Crystal & Symmetry & Theory & Average volume per atom [Å³/atom] & experiment \\
\hline
tetragonal SrCu$_{2}$CdF$_{8}$ & #82 & DFT (r2SCAN) & 13.3 & - \\
orthorhombic BaLa$_{2}$TiN$_{4}$ & #63 & DFT (r2SCAN) & 18.3 & - \\
rhombohedral CsCrTe$_{2}$ & #160 & r2SCAN+rVV10 & 32.1 & - \\
monoclinic AgMn$_{5}$Br$_{12}$ & #12 & r2SCAN+U+rVV10 & 26.9 & - \\
rhombohedral K$_{2}$GaNpCl$_{6}$ & #146 & r2SCAN+rVV10 & 31.8 & - \\
hexagonal Pd$_{2}$ZrSn & #194 & DFT (r2SCAN) & 18.6 & - \\
monoclinic Hg$_{2}$Tl$_{6}$SeS$_{2}$ & #12 & r2SCAN+rVV10 & 30.8 & - \\
monoclinic K$_{3}$AgNi$_{2}$F$_{9}$ & #12 & r2SCAN+U & 14.0 & - \\
rhombohedral Pu$_{7}$SiCl$_{12}$ & #148 & r2SCAN+U & 32.5 & - \\
cubic CaRh$_{4}$Sb$_{12}$ & #204 & DFT (r2SCAN) & 24.3 & - \\
tetragonal AcAgF$_{4}$ & #123 & DFT (r2SCAN) & 16.9 & - \\
MgGa2S4 & P-42m & DFT (r2SCAN) & 22.0 & MgGa2S4 (C2/c): volume = 20.81 Å³/atom (diffraction) \\
tetragonal La$_{2}$Pt$_{4}$ZnGa$_{3}$ & #115 & DFT (r2SCAN) & 19.4 & - \\
tetragonal Y$_{2}$RhIr & #123 & DFT (r2SCAN) & 19.9 & - \\
monoclinic Zr$_{2}$Pd$_{4}$Au$_{3}$ & #12 & DFT (r2SCAN) & 16.8 & - \\
monoclinic Rb$_{2}$OsBr$_{4}$Cl$_{2}$ & #12 & r2SCAN+rVV10 & 29.7 & - \\
Zr2Mn2In & Cmmm & DFT (r2SCAN) & 19.7 & - \\
monoclinic AgCdBr$_{4}$ & #10 & r2SCAN+rVV10 & 28.0 & - \\
hexagonal Pd$_{6}$Sn$_{2}$Si & #189 & DFT (r2SCAN) & 16.1 & - \\
tetragonal HoOs$_{2}$Si$_{2}$ & #139 & DFT (r2SCAN) & 16.5 & volume = 16.45 Å³/atom (diffraction) \\
α-MgAgSb & - & DFT (r2SCAN) & 22.4 & volume = 22.27 Å³/atom (diffraction) \\
orthorhombic V$_{2}$MoCr & #44 & DFT (r2SCAN) & 13.5 & - \\
tetragonal NaInSnS$_{4}$ & #82 & r2SCAN+rVV10 & 26.3 & - \\
rhombohedral MgSn(CO$_{3}$)$_{2}$ & #148 & DFT (r2SCAN) & 11.4 & - \\